At the PET-OMAD-S (machine-learned potential) level, ordered W₀.₅Mo₀.₅N [Pmm2] shows a volume of 10.0 Å³ per atom.

According to DFT (LDA), ZrSSe [P3m1] has a volume of 22.3 Å³ per atom.

According to DFT-PBE, ordered Sn₀.₅Si₀.₁₂₅Ge₀.₃₇₅ [P3m1] (+3% biaxial strain in the (0001) plane) has a volume of 31.0 Å³ per atom.

According to PET-MAD-S 1.6 (machine-learned potential), La2Au2GeIn [P3m1] has a volume of 25.2 Å³ per atom.

At the DFT-PBEsol level, 4H-silicon carbide (at 8 GPa) shows a volume of 10.0 Å³ per atom. In the lab, SiC (R3m) at ambient pressure shows a volume of 10.35 Å³/atom (diffraction).

At the DFT (r2SCAN) level, BiGeScTe₄ [F222] shows a volume of 31.8 Å³ per atom.

At the RPBE level, Hg₄MgSe₂Te₃ [I4̄m2] shows a volume of 34.7 Å³ per atom.

According to RPBE, tin dioxide [P3₂21] has a volume of 19.8 Å³ per atom. In the lab, SnO2 (P42/mnm) shows a volume of 11.97 Å³/atom (diffraction).